DFT results

Q: What does vdW-DF3-opt2 give for C15 HfV2?
A: The volume is 16 Å³ per atom.
Experimentally, HfV2 (Fd-3m) has a volume of 16.87 Å³/atom (diffraction).

Task: estimate the DFT (PBEsol) result for CsCl-type TmAu.
Answer: volume 21 Å³ per atom
Measurements on it find a volume of 21.73 Å³/atom (diffraction).

Q: What does optB86b-vdW give for hexagonal Ba1 O9 Si3 Ti1 (P-6c2)?
A: The volume is 14 Å³ per atom.
In the lab, it shows a volume of 13.31 Å³/atom (diffraction).

Q: What does DFT (PBEsol) give for rutile-type RuO2?
A: The volume is 10 Å³ per atom.
Measurements on it find a volume of 10.46 Å³/atom (diffraction).

Q: What does PBE+D3 give for orthorhombic Cl1 Fe1 O1 (Pmmn) (remark: D3 may have made this false)?
A: The volume is 16 Å³ per atom.
Measurements on Cl1 Fe1 O1 (Pmmn) find a volume of 16.47 Å³/atom (diffraction).

Task: estimate the revPBE+D3 result for Ag2WO4 (Pnn2).
Answer: volume 13 Å³ per atom

Q: What does PET-OMATPES (a learned potential that was trained on r2SCAN), at its own relaxed structure and not DFT's give for pyrite-type OsS2 (Pa-3)?
A: The volume is 15 Å³ per atom.
As measured, it has a volume of 14.79 Å³/atom (diffraction).

Q: What does HSEsol give for YbTe (Fm-3m)?
A: The volume is 31 Å³ per atom.
Experimentally, it has a volume of 32.31 Å³/atom (diffraction).

Q: What does r2SCAN meta-GGA give for tetragonal Cu1 Gd2 O4 (I4/mmm)?
A: The volume is 13 Å³ per atom.
In experiments on it, the volume is 12.85 Å³/atom (diffraction).

Task: estimate the rVV10 result for hexagonal B2 Co3 Y1 (P6/mmm).
Answer: volume 11 Å³ per atom
Experimentally, it has a volume of 11.01 Å³/atom (diffraction).

Task: estimate the r2SCAN meta-GGA result for cubic F1 K1 (Fm-3m).
Answer: volume 19 Å³ per atom
Experiment gives it a volume of 19.11 Å³/atom (diffraction).

Task: estimate the r2SCAN0 result for orthorhombic Cl1 O1 V1 (Pmmn).
Answer: volume 17 Å³ per atom
In experiments on it, the volume is 16.44 Å³/atom (diffraction).

Task: estimate the PBE0 result for CsTbCdSe3 (Cmcm).
Answer: volume 32 Å³ per atom
In the lab, it shows a volume of 31.23 Å³/atom (153 K, diffraction).

Q: What does r2SCAN0 give for tetragonal Ba2 S4 Zr1 (I4/mmm)?
A: The volume is 28 Å³ per atom.

Task: estimate the HSEsol result for spinel LiTi2O4 (Fd-3m).
Answer: volume 10 Å³ per atom
Experiment gives it a volume of 10.55 Å³/atom (diffraction).

Q: What does HSE06 hybrid DFT give for rhombohedral P2 S6 Sn1 (R3)?
A: The volume is 26 Å³ per atom.